First-principles data

* t-ZrO2, -1.5% (001) biaxial strain: DFT (PBE) mean atomic volume 11 Å³ per atom [experiment: unstrained ZrO2 (P42/nmc): volume = 11.16 Å³/atom (diffraction)]
* InTe [Fm-3m, No. 225], 1 GPa: DFT (PBE) mean atomic volume 30 Å³ per atom [experiment: InTe (Fm-3m) at ambient pressure: volume = 29.22 Å³/atom (diffraction)]
* CsCl-type AgZn, uniaxial [111] strain of +2%: DFT-LDA mean atomic volume 15 Å³ per atom [experiment: unstrained AgZn (Pm-3m): volume = 15.72 Å³/atom (diffraction)]
* Ni3Cu3Sn2 [Pmm2, No. 25]: MACE-MPA-0 (machine-learned potential) mean atomic volume 14 Å³ per atom